DFT results

| Crystal | Symmetry | System | Theory | Remark | Result | lab value |
|---|---|---|---|---|---|---|
| HfRaO3 | Pm-3m | - | PBEsol | - | bulk modulus 167 GPa | - |
| CoMnB | Ima2 | - | r2SCAN | doubtful: the cell and its end members may not have kept one structure | energy of mixing from Mn2B and Co2B in the I4/mcm structure -137.0 meV/atom | - |
| Al2InP2As | I-4m2 | biaxial ε_∥ = -4.5%, (110) plane | PBEsol | - | volume 21.7 Å³ per atom | - |
| cubic Mg2Si | - | - | v2-sregTM | - | calculated band gap 0.28 eV | band gap 0.78 eV (optical indirect gap) |
| TaS2 | R-3m | sheared by +6.75% between the [11-20] and [1-100] axes | HSE06+D3(BJ) | - | lowest optical phonon at the zone centre (negative if imaginary) 237.3 cm⁻¹ | - |
| Au3Mo | P63/mmc | - | HSE06 | doubtful: it includes the strain energy of another functional's geometry | energy of formation 0.51 eV per atom | - |
| B5P2AsBi2 | C2 | - | LDA | - | energy of formation 0.20 eV per atom | - |
| Ta2WV | P4/mmm | - | PBEsol+DMFT | - | largest lasting moment of a d shell in the paramagnet 0.519 μB; largest instantaneous moment of a d shell 1.931 μB; mass enhancement of the quasiparticles 1.228 | - |
| CuCo3W2 | R-3m | - | r2SCAN | - | net moment 1.08 μB per atom | - |
| W5Ta | Cmmm | under 3 GPa pressure | EAM (force field) | without LO-TO splitting | top optical phonon 230 cm⁻¹ | - |
| Al9Nb2Ti | Fmmm | - | r2SCAN | without LO-TO splitting | top optical phonon 385 cm⁻¹ | - |
| Sn2PdTi6 | P-62m | - | BEEF-vdW | - | calculated band gap 0.00 eV | - |
| SnPb2CaTe4 | P2/m | ε_[001] = -1.2%, uniaxial | WC | - | energy relative to the unstrained cell 0.650 meV/atom; uniaxial stress, positive in tension -0.526 GPa | - |
| Tl3La3S3Te2Se | Cm | - | PET-OMat-S (machine-learned potential) | - | volume 33.3 Å³ per atom | - |
| BaCaZn2Ge2 | Imm2 | - | SOGGA | - | calculated band gap 0.00 eV | - |
| Sn3TiC4 | P3m1 | - | PBEsol+DMFT | - | largest lasting moment of a d shell in the paramagnet 0.000 μB; largest instantaneous moment of a d shell 1.444 μB | - |